{"compound": "Y2FeC4", "space_group": "Ibam", "method": "r2SCAN", "ΔH_f [eV atom⁻¹]": -0.35}
{"compound": "NaPrO2", "space_group": "I41/amd", "method": "r2SCAN", "modulus of rigidity (G) [GPa]": 43, "E [GPa]": 110}
{"compound": "double perovskite Ca2CrWO6", "method": "r²SCAN+U", "ΔH_f [eV atom⁻¹]": -2.79}
{"compound": "ordered AgGaTe0.5S1.5", "space_group": "C2", "method": "r2SCAN", "V/N [A^3/atom]": 23.6}
{"compound": "BaGe4O9", "space_group": "P321", "method": "HSE06", "calculated band gap [eV]": 5.20}
{"compound": "HoCo2Ge2", "space_group": "I4/mmm", "method": "r2SCAN", "V/N [A^3/atom]": 15.6}
{"compound": "NaAlW2O8", "space_group": "P2/c", "method": "r²SCAN+U", "V/N [A^3/atom]": 11.2}
{"compound": "AgBiS2", "space_group": "R-3m", "method": "r²SCAN+D4", "B_0 [GPa]": 71}
{"compound": "(11-20) CeNiAl surface", "space_group": "P-62m", "system": "NM calculation", "method": "r2SCAN", "surface energy per unit area [J/m²]": 1.49}
{"compound": "Mg2TiSn(SO4)6", "space_group": "R3", "method": "r2SCAN", "r2SCAN high-frequency relative permittivity": 2.74}
{"compound": "Ni7Cu3", "space_group": "C2/m", "method": "PBEsol", "magnetic moment [μB/atom]": 0.32, "observed": "Cu0.3Ni0.7 (alloy): saturation moment per atom 0.17 μB (150 K, 23.4 nm thick film, at 4.5 kOe, polarized neutron reflectometry)"}
{"compound": "Tl3NbO4", "space_group": "Imm2", "method": "r2SCAN", "B_0 [GPa]": 23}
{"compound": "YRuB2", "space_group": "Pnma", "system": "(101) surface", "method": "r2SCAN", "remark": "on (101), next to Ru and Y", "adsorption energy ΔE_ads of H2O dissociated into neighboring fragments, calculated with r2SCAN [eV]": -2.76}
{"compound": "K2AuI", "space_group": "I41/amd", "method": "r²SCAN+rVV10", "ΔH_f [eV atom⁻¹]": -0.90}
{"compound": "Sr3SbBO3", "space_group": "P63/mmc", "system": "(10-12) surface", "method": "r2SCAN", "surface energy per unit area [J/m²]": 0.87}
{"compound": "AgTaWO6", "space_group": "R3", "method": "r²SCAN+rVV10", "V/N [A^3/atom]": 12.7}
{"compound": "SrCaCrNbO6", "space_group": "Pc", "method": "PBEsol", "magnetic moment [μB/atom]": 0.00}
{"compound": "HoAlO3", "space_group": "Pnma", "method": "HSE06", "V/N [A^3/atom]": 10.0, "observed": "volume 10.16 Å³/atom (diffraction)"}
{"compound": "Zr2NiAl3", "space_group": "R-3m", "method": "r²SCAN, from the Fermi surface", "average Drude plasma frequency [eV]": 1.98}
{"compound": "ScNi12B6", "space_group": "Cmc21", "method": "PBEsol", "V/N [A^3/atom]": 9.7}
{"compound": "Sc3CdN", "space_group": "Pm-3m", "system": "(110) surface", "method": "r2SCAN", "surface energy per unit area [J/m²]": 1.85}
{"compound": "Co16CuSi15", "space_group": "Fm-3m", "method": "r2SCAN", "maximum atomic magnetic moment μ_max [μB]": 0.92, "saturation magnetisation μ_0M_s [T]": 0.46, "Fermi-level spin polarization magnitude [%]": 58, "energy advantage of parallel spin alignment over the best alternative arrangement [meV per magnetic atom]": 75}
{"compound": "(111) TaRu2Pt surface", "space_group": "P4/mmm", "method": "r2SCAN", "surface energy per unit area [J/m²]": 2.61}
{"compound": "(110) thiospinel NiRh2S4 surface", "system": "slab: large", "method": "RPBE", "RPBE adsorption energy of S [eV]": 0.03}